## wurtzite BP, (0001) biaxial strain, ε∥ = +2%, ε⊥ = 0
HSE06 results
theoretical band gap: 1.98 eV
experiment: unstrained BP (F-43m): band gap = 2.1 eV

## rhombohedral AlBN₂ [R3m]
PBE0@PBE results
theoretical band gap: 5.11 eV

## monoclinic NbAs₂ [C2/m]
rev-vdW-DF2 results
theoretical band gap: 0.00 eV
experiment: band gap = 0 eV (a metal, no gap)

## cubic Ti₄Fe₃Re [Im-3m]
PBEsol results
theoretical band gap: 0.00 eV

## tetragonal InAl₂P₂Sb [I-4m2]
mBJ results
theoretical band gap: 1.64 eV

## tetragonal InAlP₂ [P-4m2], (100) plane strained biaxially by +1.6%
B3PW91 results
theoretical band gap: 2.66 eV
experiment: Al0.5In0.5P (alloy, F-43m): smallest direct gap = 2.61 eV (film, 6e+17 carriers per cm³, p-type cladding layer in laser structure, photoreflectance)

## rhombohedral RbYS₂ [R-3m]
HSE06@PBE results
theoretical band gap: 3.33 eV
experiment: RbYS2 (R-3m): band gap = 4.04 eV (doped, band edge in photoluminescence excitation)

## trigonal InGaN₂ [P3m1]
PBE0 results
theoretical band gap: 2.11 eV
experiment: In0.5Ga0.5N (alloy, wurtzite, P63mc): band gap = 1.75 eV (film, 295 K, optical absorption)

## tetragonal LiBGeO₄ [I-4]
HSE06@PBE results
theoretical band gap: 6.68 eV

## cubic KNa₃Cl₄ [Pm-3m]
PBEsol results
theoretical band gap: 4.74 eV

## chalcopyrite-type LiPN₂, P = 10 GPa
PBE0@PBE results
theoretical band gap: 5.73 eV

## zinc-blende InP [F-43m]
GW (G0W0@PBE) results
theoretical band gap: 1.18 eV
experiment: band gap = 1.35 eV (sphalerite, at Γ)